1. Al$_{3}$Ga$_{5}$P$_{4}$As$_{4}$ in R3m, rhombohedral, biaxially strained by +2% in the (10$\bar{1}$0) plane: MACE-MPA-0 (machine-learned potential) energy relative to the unstrained cell 7.905 meV/atom, mean in-plane stress, positive in tension 2.790 GPa
2. Mg$_{3}$HgS$_{2}$Se$_{2}$ in P3m1, trigonal, biaxially strained by -2% in the (11$\bar{2}$0) plane: PBEsol calculated band gap 1.02 eV
3. ZnCl$_{2}$ in Ibam, orthorhombic: PBE+D3(BJ) (remark: doubtful) lattice constant b 9.796 Å
4. rhombohedral TiBaO$_{3}$, biaxially strained by +1% in the (0001) plane: PBE volume 13.8 Å³/atom [experimental value: unstrained TiBaO3 (R3m): volume 12.83 Å³/atom (diffraction)]
5. SrPbTi2O6 in Pmm2, -2.25% biaxial strain in the (010) plane: PBE (remark: doubtful) hole mass (harmonic mean over directions) 0.759 m_e
6. GaSc$_{2}$Y$_{3}$N$_{6}$ in P2/m, monoclinic: PET-OMat-S (machine-learned potential) formation energy -1.44 eV/atom
7. Na3VAs2Cl2 in Fmm2, at 2 GPa: AM05 calculated band gap 0.30 eV
8. Ga4Te2SeS in P3m1: PBEsol+D3(BJ) electron effective mass 0.11 m_e
9. HfF4 in P2/c: PBE+D3(BJ) density 6.783 g/cm³, mean distance to the nearest neighbour 2.121 Å, lattice constant a 5.551 Å, lattice constant b 4.973 Å, lattice constant c 4.983 Å, mean distance from the F site to its first shell of neighbours 2.124 Å [experimental value: HfF4 (C2/c): density 7.1 g/cm³]
10. cubic CdS in F$\bar{4}$3m, cubic, biaxially strained by +3% in the (001) plane: r²SCAN+D4 static dielectric constant 9.2 [experimental value: unstrained CdS (wurtzite, P63mc): static permittivity 8.7 (298 K, clamped)]
11. GeC, 2D form, uniaxial strain ε$_{xx}$ = +0.8%, x ∥ shortest lattice vector: PET-MAD-S 1.6 (machine-learned potential) lowest optical phonon at the zone centre (negative if imaginary) 269.7 cm⁻¹
12. MoTiB$_{3}$ in Cmcm, orthorhombic: PBE density of states within about 0.2 eV of the Fermi level 0.401 states/eV per atom
13. Mo$_{2}$VS$_{3}$Se$_{3}$ in P3m1, trigonal: LAK (remark: doubtful: it includes the strain energy of another functional's geometry) formation energy -0.78 eV/atom
14. InMgRbP$_{2}$ in P$\bar{4}$m2, tetragonal: PET-MAD-S 1.6 (machine-learned potential) (remark: without LO-TO splitting) highest zone-center phonon 322 cm-1
15. In4GaP3Sb2 in R3m: PBEsol formation energy -0.08 eV/atom
16. AuSbS$_{2}$ in C2/m, monoclinic, under 4 GPa: PBE+D3(BJ) (remark: doubtful) volume 19.2 Å³/atom
17. CoNiSr$_{2}$O$_{6}$ in P4/mmm, tetragonal: PBE volume 11.4 Å³/atom
18. Ge$_{5}$Si in Imm2, orthorhombic, biaxially strained by -0.75% in the (001) plane: mBJ hole mass (harmonic mean over directions) 0.145 m_e
19. GaAuTe$_{2}$ in P3m1, trigonal, +2% (0001) biaxial strain, out-of-plane dimension fixed: LDA mean distance to the nearest neighbour 2.669 Å, shortest distance from Te to its first shell of neighbours 2.619 Å, longest distance from Te to its first shell of neighbours 2.815 Å
20. NiTiO2Br2, sheet: RPBE (remark: doubtful) ionization potential 5.90 eV
21. delafossite LaCuO2 in R-3m, -1.5% biaxial strain in the (0001) plane: r2SCAN energy relative to the unstrained cell 4.439 meV/atom, mean in-plane stress, positive in tension -2.658 GPa
22. Ag$_{2}$AsO$_{3}$F in C2/c, monoclinic, -4.5% uniaxial deformation along [100]: SevenNet-0 (machine-learned potential) energy relative to the unstrained cell 2.265 meV/atom, uniaxial stress, positive in tension -0.970 GPa
23. CuNa$_{2}$LiSe$_{2}$ in P$\bar{6}$m2, hexagonal: PW91 volume 20.8 Å³/atom
24. TaAs in Fm-3m: r2SCAN volume 18.0 Å³/atom